First-principles data

AgLi4Cl5 (space group R3m), -1% uniaxial strain along [1-100] by HSE06 → calculated E_gap 4.2 eV
Cu5Cr (space group Cmmm) by r²SCAN (remark: not the ground state) → total magnetic moment per atom 0.7 μB per atom
InMoO4F (space group C2/m), at 1.5 GPa by DD-RSH-CAM → calculated E_gap 7.6 eV
ZrAg3NaS4 (space group P-43m) by r²SCAN → cell length a 6.110 angstrom, density 4.120 g/cm^3, average distance from each atom to its closest neighbor 2.532 angstrom
Mg2SSe (space group P-4m2), -1.2% uniaxial strain along [001] by LDA → energy difference ΔE with respect to the unstrained lattice 0.270 meV atom⁻¹, tension-positive uniaxial stress -0.287 GPa
Y2CuO2 (space group I4/mmm) by r²SCAN+D3(BJ) → electronic DOS in a window of about ±0.2 eV centered on the Fermi energy 0.197 states/eV per atom
gray As (space group R-3m), -1% uniaxial strain along [11-20] by HISS → electronic DOS in a window of about ±0.2 eV centered on the Fermi energy 0.039 states/eV per atom
AuSrBa (space group P2/m) by r²SCAN → electronic DOS in a window of about ±0.4 eV centered on the Fermi energy 0.826 states/eV per atom, max. Γ phonon freq. (computed cell) 106.7 1/cm
Al6ScY (space group P-6m2) by PBEsol → electrical resistivity at 300 K 21 μΩ·cm
Sc3Si (space group P63/mmc) by HSE06 → lowest zone-center optical phonon frequency (negative if imaginary) 81.62 1/cm
NbGaBa2O6 (space group Fm-3m) by PBEsol → εs 32
Lu2OSeF2 (space group R-3m), +1% biaxial strain in the (11-20) plane by PBEsol → V/N 15 Å^3/atom
seleninyl fluoride (space group P1) by rVV10 (remark: doubtful) → cell length a 3.761 angstrom
SrCaPtCu (space group F-43m), on the lattice of SrCaPtAu by LAK → calculated E_gap 0.0 eV
Mg2GeSe4 (space group Fd-3m), at 3 GPa by HSE06 → V/N 22 Å^3/atom
Al4Hg3ZnSr2 (space group Amm2) by r²SCAN → formation energy -0.4 eV atom⁻¹
CaSrN4 (space group C2) by PBEsol → formation energy -0.6 eV atom⁻¹
KAs4O6Br (space group P6/mmm), on the lattice of KAs4O6Cl by DD-RSH-CAM → calculated E_gap 5.4 eV
Cu3Ni2Sr (space group P6/mmm) by WC → V/N 15 Å^3/atom
Ti3Si (space group Pm-3n) by r²SCAN (remark: without LO-TO splitting) → highest Γ-point phonon frequency 337 1/cm
Hf2TaNb3C4 (space group C2) by PET-OMAD-S (machine-learned potential) → shear sound speed (polycrystalline) 3.652 km s⁻¹, Debye temperature (elastic) 505.1 K
AlNb2C (space group R3m), on the lattice of Nb2GaC by PBEsol → lowest zone-center optical phonon frequency (negative if imaginary) 188.4 1/cm
Ba2Ge3Sn (space group Pmm2) by N12 → V/N 29 Å^3/atom
ZnMgO2 (space group R3m) by WC → calculated direct gap Eg,dir 1.619 eV; vs measured: ZnMgO2 (alloy, P63mc): band gap = 4.5 eV (film)